Task: estimate the DFT (PBEsol) result for monoclinic AlScCu2O4 (C2/m) (remark: doubtful).
Answer: hole mass (harmonic mean over directions) 5.462 m_e

Q: What does MACE-MPA-0 (machine-learned potential) give for RbCuTiN2 (P-4m2)?
A: The elastic constant C11 is 139.7 GPa, the elastic constant C12 is 68.27 GPa, the elastic constant C13 is 24.45 GPa, the elastic constant C33 is 92.18 GPa and the elastic constant C44 is -12.11 GPa.

Task: estimate the DFT (PBE) result for zinc-blende SiGe (+1.2% (110) biaxial strain) (remark: without LO-TO splitting).
Answer: top optical phonon 396 cm⁻¹
Measurements on Si0.5Ge0.5 (diamond-type random alloy, Fd-3m) find a highest zone-centre phonon of 490 cm⁻¹ (film, 300 K, Raman scattering).

Q: What does DFT (PBEsol) give for VPt2Si3 (Pmc21) (+3% biaxial strain in the (001) plane)?
A: The calculated band gap is 0.0 eV.